| Formula | Symmetry | System | measured | Theory | Remark | Result |
|---|---|---|---|---|---|---|
| ordered Ta0.5Nb0.5As0.5P0.5 | Imm2 | ε_biax = +0.8% in the (001) plane | - | GGA-PBE | - | density of states within about 0.2 eV of the Fermi energy 0.179 states/eV per atom; E(ε) − E(0) 2.130 meV atom⁻¹; average in-plane stress (tensile positive) 2.684 GPa |
| moganite (SiO2) | - | - | volume 12.67 Å³/atom (298 K, diffraction) | rigid-ion Morse (force field) | doubtful | volume per atom 12.1 Å3/atom |
| Mn2PCl | P3m1 | magnetic ordering: ferromagnetic | - | HSE06 hybrid DFT | - | largest on-site spin moment 4.148 μB |
| FeCo4Ni | P3m1 | - | - | GGA-PBEsol | - | volume per atom 10.6 Å3/atom |